We ran AM05 on cubic TaWTiRu (space group F-43m) and found that its atomic volume is 15.3 Å^3/atom.
We ran DFT-PBEsol on rhombohedral LaAlO3 (at 8 GPa) and found that its atomic volume is 10.4 Å^3/atom. Experimentally, LaAlO3 (R-3c) at ambient pressure has a volume of 11.05 Å³/atom (diffraction).